formula	symmetry	case	functional	remark	result	experiment
X1 phase YSO	-	p-type carriers	HSE06 with spin–orbit coupling	-	(PF/τ)_max (300 K) 11 ×10¹⁰ W/(m K² s); (PF/τ)_max (600 K) 12 ×10¹⁰ W/(m K² s); (PF/τ)_max (900 K) 11 ×10¹⁰ W/(m K² s)	-
ordered CrSe0.5S1.5	P3m1	T/K = 300	r²SCAN+rVV10	-	phonon thermal conductivity along the a axis 54 W/m·K; lattice contribution to the b-axis thermal conductivity 54 W/m·K; phonon thermal conductivity parallel to c 1.1 W/m·K	-
YPt2B	P6222	-	r²SCAN	-	combined compliance S11 + S12 (0 K) 4.28 1/TPa; s13(0 K) -2.48 1/TPa; s33(0 K) 7.34 1/TPa	-
SrZrTeO6	P-31c	-	r²SCAN	-	theoretical direct band gap with SOC 3.79 eV	-
Ba2SrGa2As4	C2/m	T/K = 300	r²SCAN+rVV10	-	lattice thermal conductivity 1.9 W/m·K; lattice thermal conductivity without isotope scattering 1.9 W/m·K; lattice thermal conductivity including grain-boundary scattering (100 nm grains) 1.4 W/m·K; thermal diffusivity due to phonons 1.3 mm²/s; heat capacity at constant volume (Cv) 1.44 MJ/(m³ K); heat-capacity-weighted anharmonic phonon linewidth as a percentage of frequency 1.8	-
indium(I) sulfide	P31m	-	r²SCAN+rVV10	-	root-mean-square displacement of In along one axis at 298 K 0.155 Å; root-mean-square displacement of S along one axis at 298 K 0.141 Å	-
ordered In0.5Ga0.5Sb	I-42d	p-type carriers	r²SCAN with spin–orbit coupling	The undoped crystal's own electrons and holes change the coefficient by 10 μV/K or more up to 10¹⁸ per cm³ at 300 K, up to 10¹⁹ at 600 K and up to 10¹⁹ at 900 K, and the second set's often at heavier doping and lower temperature too. Those values, of which some even have their sign reversed, hang on the gap, and on giving electrons and holes the same relaxation time. r2SCAN usually makes a gap too narrow. HSE06 gives these bands a gap of 0.39 eV	Seebeck coefficient at 600 K and a carrier concentration of 1e+18 cm⁻³ -24 μV/K; Seebeck coefficient at 600 K and a carrier concentration of 1e+19 cm⁻³ 240 μV/K; Seebeck coefficient at 600 K and a carrier concentration of 1e+20 cm⁻³ 128 μV/K	-
rubidium cadmium chloride	Pnma	-	r²SCAN+rVV10	-	cell volume per atom 27 Å^3/atom	volume = 26.90 Å³/atom (diffraction)
Na4ScSbO6	C2	T/K = 600	r²SCAN	-	phonon thermal conductivity along the a axis 2.9 W/m·K; lattice contribution to the b-axis thermal conductivity 2.7 W/m·K; phonon thermal conductivity parallel to c 2.1 W/m·K	-
YBr3	R-3	holes	r²SCAN with spin–orbit coupling	-	Seebeck coefficient at room temperature and a carrier concentration of 1e+18 cm⁻³ 551 μV/K; Seebeck coefficient at room temperature and a carrier concentration of 1e+19 cm⁻³ 355 μV/K; Seebeck coefficient at room temperature and a carrier concentration of 1e+20 cm⁻³ 173 μV/K; Seebeck coefficient at room temperature and a carrier concentration of 1e+21 cm⁻³ 62 μV/K	-
perovskite strontium tantalum oxynitride	-	p-type carriers	r²SCAN with spin–orbit coupling	The undoped crystal's own electrons and holes change the coefficient by 10 μV/K or more up to 10¹⁸ per cm³ at 900 K, and the second set's often at heavier doping and lower temperature too. Those values hang on the gap, and on giving electrons and holes the same relaxation time. r2SCAN usually makes a gap too narrow. HSE06 gives these bands a gap of 1.94 eV	(PF/τ)_max (300 K) 17 ×10¹⁰ W/(m K² s); (PF/τ)_max (600 K) 49 ×10¹⁰ W/(m K² s); (PF/τ)_max (900 K) 81 ×10¹⁰ W/(m K² s)	-
Sc6Te2S	C2/m	-	r²SCAN	-	formation energy from the elements -1.1 eV/atom	-
La2Mo2O7	I41/a	-	r²SCAN+U	-	La-projected mean phonon frequency 132 cm⁻¹; Mo-projected mean phonon frequency 232 cm⁻¹; O-projected mean phonon frequency 397 cm⁻¹	-
berlinite-type gallium orthophosphate	-	p-type carriers	r²SCAN with spin–orbit coupling	The holes are so heavy that they may hop rather than move in bands, which the calculation assumes	(PF/τ)_max (300 K) 11 ×10¹⁰ W/(m K² s); (PF/τ)_max (600 K) 10 ×10¹⁰ W/(m K² s); (PF/τ)_max (900 K) 9.5 ×10¹⁰ W/(m K² s)	-
La3AgSnSe7	P63	T/K = 300	r²SCAN+rVV10	-	frequency at 50% cumulative lattice thermal conductivity 31 cm⁻¹; frequency at 90% cumulative lattice thermal conductivity 75 cm⁻¹	-
CuHg2AlSe4	I-4	-	r²SCAN+rVV10	-	rms vibrational amplitude of copper in the c direction at 298 K 0.144 Å; root-mean-square displacement of copper perpendicular to the c axis at 298 K 0.143 Å; rms vibrational amplitude of mercury in the c direction at 298 K 0.183 Å; root-mean-square displacement of mercury perpendicular to the c axis at 298 K 0.165 Å; rms vibrational amplitude of aluminum in the c direction at 298 K 0.109 Å; root-mean-square displacement of aluminum perpendicular to the c axis at 298 K 0.107 Å	-